Simulation summary

Compound, Space group, Case, Functional, Remark, Result, experiment
Ti4IrRh, "P4/mmm, no. 123", "neutral point defect V_Ti (next to 1 Ir, 4 Rh and 9 Ti), 24-atom cell", HSE12s, -, density of states within about 0.4 eV of the Fermi level 0.553 states/eV per atom, -
Ba2SiO2S2, P21/m, -, MACE-MPA-0+D3(BJ) (machine-learned potential), -, lowest optical phonon at the zone centre (negative if imaginary) 46.01 cm⁻¹, -
La2CuAl6Si4, R-3m, -, WC, doubtful: it includes the strain energy of another functional's geometry, formation energy -0.36 eV per atom, -
NaNiO2 (sodium nickel oxide), "P21/c, no. 14", "(110) surface, 11.7 Å film", PBEsol, -, surface energy 1.18 J/m², -
CdHg5STe5, Cm, -, r²SCAN, -, lattice constant a 15.16 Å; lattice constant b 4.583 Å; lattice constant c 12.85 Å, -
Ca2AgZn3Sn4, "C222, no. 21", "point defect Pb_Sn (site 2 of 3), 1 in 12", r2SCAN-L, -, density of states within about 0.4 eV of the Fermi level 0.252 states/eV per atom, -
Ag2HgI4, I-42m, "(101) surface, 17.0 Å film", PBEsol, -, calculated smallest direct gap 1.402 eV, "Ag2HgI4 (I-4): band gap 2.45 eV (nanostructure, diffuse reflectance)"
In5AlP3As3, "P1, no. 1", "neutral point defect P_i, 24-atom cell", r²SCAN, -, calculated gap between filled and empty levels 0.000 eV, -